Formula & Symmetry & System & Method & Remark & Result & measured \\
\hline
C$_{12}$H$_{12}$N$_2$Te$_2$ & P$\bar{1}$ & - & DFT (LDA) & - & m$_h$* (harmonic average over directions) 1.314 mₑ & - \\
GaIn$_2$N$_4$Sb & Amm2 & - & PET-OMat-S (machine-learned potential) & - & lowest zone-centre optic mode frequency (negative when imaginary) 54.44 cm⁻¹ & - \\
Mg2Sc6O & Fm-3m & -1.5% biaxial strain in the (110) plane & HSE12s & - & electronic density of states near the Fermi level (within about 0.2 eV) 0.743 states/eV per atom; E$_{strained}$ − E$_{unstrained}$ 4.646 meV per atom; mean in-plane normal stress in the tension-positive convention -2.447 GPa & - \\
baddeleyite-type O$_2$Ti & - & - & PET-OMat-S (machine-learned potential) & - & atomic volume 10 Å3/atom & volume 8.68 Å³/atom (diffraction) \\
CuInS$_8$W$_2$ & C2/c & - & hybrid DFT (HSE06) & - & calculated electronic band gap 1.0 eV & - \\
alpha-Mg$_2$O$_7$V$_2$ & P2$_1$/c & -1% strain applied along the [010] axis & hybrid DFT (HSE06) & - & lowest zone-centre optic mode frequency (negative when imaginary) 119.3 cm⁻¹ & - \\
Ba4AgAuO6 & Cmcm & at 20 GPa & DFT (PBEsol) & - & calculated electronic band gap 1.6 eV & - \\
HI$_3$ & P2$_1$/m & - & MVS & doubtful & m$_h$* (harmonic average over directions) 1.317 mₑ & - \\